DFT results

Formula & Space group & System & Functional & Remark & Volume [Å³ per atom] & measured \\
\hline
Ni2Co7 & Immm & +2% biaxial strain in the (100) plane & MEAM (force field) & - & 11.3 & - \\
Fr$_{3}$CsBrCl$_{3}$ & Amm2, orthorhombic & - & PET-MAD-S 1.6 (machine-learned potential) & - & 46.1 & - \\
Br & I4/m & - & r²SCAN+D3(BJ) & - & 35.4 & Br (Cmce): volume 33.99 Å³/atom (250 K, diffraction) \\
La3Cu2Sn4 & C2/m & - & PBEsol & - & 25.6 & - \\
C$_{28}$H$_{14}$O$_{6}$ & P2$_{1}$/c, monoclinic & at 8 GPa & r²SCAN+D3(BJ) & - & 7.6 & C28H14O6 (P21/c) at ambient pressure: volume 10.24 Å³/atom (diffraction) \\
C6H12AgN2O8 & P-1, no. 2 & at 8 GPa & HSE06+D3(BJ) & - & 7.3 & - \\
Si$_{2}$C$_{3}$ & C2/m, monoclinic & +2% uniaxial strain along [100] & Tersoff (force field) & doubtful: it relaxed to a cell whose proportions differ from the given one's by over 8% & 9.7 & - \\
YZrTiNi$_{9}$ & R3m, rhombohedral & -1% biaxial strain in the (0001) plane & HSE06 & - & 12.9 & - \\
Sc$_{5}$Sb & Cmmm, orthorhombic & at 1 GPa & r2SCAN & - & 23.2 & - \\
Ni$_{3}$Fe & Pmmn, orthorhombic & - & SevenNet-0 (machine-learned potential) & - & 11.0 & Ni3Fe (Pm-3m): volume 11.14 Å³/atom (diffraction) \\
ordered BaLaSb$_{0.75}$As$_{0.25}$ & Amm2, orthorhombic & - & MACE-MPA-0 (machine-learned potential) & - & 37.0 & - \\
Ru$_{9}$Ni & P$\bar{6}$m2, hexagonal & -1.2% biaxial strain in the (0001) plane & GFN1-xTB (tight binding) & - & 13.7 & - \\
Ti$_{3}$MoCo$_{4}$ & R$\bar{3}$m, rhombohedral & - & EAM (force field) & - & 14.0 & - \\
MgAg$_{2}$Sn & P4/mmm, tetragonal & - & LAK & - & 21.0 & - \\
Lu6TeSSe & Cm & - & PBEsol & - & 23.7 & - \\
TiIr & P4/mmm, tetragonal & - & HSE12s+SOC & - & 14.7 & volume 14.74 Å³/atom (diffraction) \\
Mo2Ru5 & R-3m & - & PET-OMAD-S (machine-learned potential) & - & 13.9 & - \\
Zr$_{3}$SiP & Cmcm, orthorhombic & - & HISS & - & 19.5 & - \\
ordered CaSn$_{2}$Se$_{1.5}$S$_{1.5}$ & P2/m, monoclinic & - & HSE06 & - & 25.9 & - \\
Zr$_{2}$MnIr$_{2}$CuAl$_{2}$ & Fmm2, orthorhombic & - & GAM & - & 15.3 & - \\
Bi2CN2O2 & P-3m1 & -1.2% biaxial strain in the (10-10) plane & PET-OMat-S (machine-learned potential) & - & 15.8 & - \\
ZnTe & P6$_{4}$22, hexagonal & at 6 GPa & PBEsol & - & 23.0 & ZnTe (F-43m) at ambient pressure: volume 28.22 Å³/atom (diffraction) \\
VTaO$_{4}$ & P2/c, monoclinic & - & HSE06 & - & 10.9 & - \\
V$_{6}$WSi & Pm$\bar{3}$, cubic & - & HSE06 & - & 13.3 & - \\